DFT results

formula; space group; system; experimental value; method; remark; result
Lu2In3N5; Immm; (010) surface, 9.5 Å film; -; optB88-vdW; -; ionization potential 4.14 eV
C11b tungsten disilicide; -; -; -; r²SCAN; -; density of states within about 0.2 eV of the Fermi level 0.069 states/eV per atom
ordered Ga₀.₅Al₀.₅As; No. 31; substitutional Si on the Al site, 1-in-8 replacement; -; GGA-PBE; -; "lattice constant a 4.064 Å; lattice constant b 7.032 Å; lattice constant c 6.669 Å; mean distance from the doped site to its 4 nearest neighbours 2.436 Å; change in volume per atom 0.173 %"
PtNi2Al3; Cmmm; -; -; PET-OMat-S (machine-learned potential); -; volume 13.0 Å³/atom
mercury (Hg); No. 229; -; Hg (P21/c): volume = 45.13 Å³/atom (diffraction); MACE-MPA-0 (machine-learned potential); -; volume 29.7 Å³/atom
ordered W₀.₅Mo₀.₅N; No. 156; substitutional S on the N site (site 3 of 4), 1-in-16 replacement; -; revPBE; -; density of states within about 0.4 eV of the Fermi level 0.422 states/eV per atom
CSi₃ (11-20) surface; No. 156; 6.7 Å slab; -; GGA-PBEsol; -; surface energy 0.80 J/m2
intermetallic TiCuAl₃; No. 156; -; -; GGA-PBEsol; -; "density of states within about 0.2 eV of the Fermi level 0.606 states/eV per atom; shear modulus (Hill average) 49.40 GPa; Young's modulus (Hill average) 127.4 GPa; elastic constant C11 163.4 GPa; elastic constant C12 77.99 GPa; elastic constant C13 56.85 GPa"
yttrium aluminum nitride (YAl₂N₃); No. 164; -; -; GGA-PBEsol; -; formation energy -1.35 eV/atom
intermetallic W₆Mo; No. 148; -; -; MACE-MPA-0 (machine-learned potential); -; lowest optical phonon at the zone centre (negative if imaginary) 134.2 cm⁻¹
CaPd2As2; I4/mmm; (100) surface, 6.4 Å film; -; GGA-PBEsol; -; surface energy 0.94 J/m2
intermetallic Au₂In₃Sn (10-11) surface; No. 166; 4.0 Å slab; -; GGA-PBEsol; -; work function 4.14 eV
TiWAl6; C2/m; -; -; EAM (force field); doubtful: it relaxed to a cell whose proportions differ from the given one's by over 8%; bulk modulus 81 GPa
zincblende Si₀.₅Sn₀.₅; -; -; -; GGA-PBE; -; volume 27.9 Å³/atom
zirconium tantalum carbide (Zr₂TaC₃); No. 164; -; -; r²SCAN; -; "lattice constant a 3.265 Å; lattice constant c 8.031 Å"
B2 MgSc; Pm-3m; (110) surface, 7.6 Å film; -; GGA-PBEsol; -; work function 3.88 eV